DFT results

When Ba2BiTaO6 (R-3, rhombohedral) is calculated with SevenNet-l3i5 (machine-learned potential) (remark: doubtful: the cell is unstable against strain in DFT), the elastic constant C44 is 28.11 GPa, the Poisson's ratio (Voigt–Reuss–Hill average) is 0.443, the vL (polycrystal) is 4.320 km s⁻¹, the transverse sound velocity vt of the polycrystalline aggregate is 1.387 km s⁻¹ and the elastic Debye temperature θD is 185.7 K.

We ran GGA-PBE on HfV3N4 (Cmmm, orthorhombic) (remark: doubtful) and found that its density of states within about 0.2 eV of the Fermi energy is 0.650 states/eV per atom, its spin polarization near the Fermi level is 33.87 % and its maximum local spin moment is 0.884 μ_B.

When FeNiCl4 (C2/m, monoclinic) (uniaxial [010] strain of -0.8%) is calculated with rev-vdW-DF2, the net magnetic moment μ is 1.00 μB per atom.

We ran GGA-PBE on Mg2Zn2Si4P3N5 (P1, triclinic) and found that its mh* (harmonic average over directions) is 1.867 m₀.

When Al2CoCu (P4/mmm, tetragonal) (under uniaxial strain of +2.4% in the [110] direction, other dimensions fixed) is calculated with DFT-LDA (remark: without LO-TO splitting), the highest phonon wavenumber at q = 0 (without LO–TO splitting) is 373 cm-1.

In experiments on Ba2CoMoO6 (Fm-3m) at ambient pressure, the volume is 13.22 Å³/atom (diffraction). When double perovskite Ba2CoMoO6 (under 5 GPa pressure) is calculated with vdW-DF2, the V/N is 13.7 A^3/atom.

We ran SevenNet-0 (machine-learned potential) on Nb2CN (R-3m) and found that its V/N is 11.3 A^3/atom.

When Mg2SnSiAs4 (C2, monoclinic) is calculated with PBE0@PBE, the theoretical band-gap energy is 2.08 eV.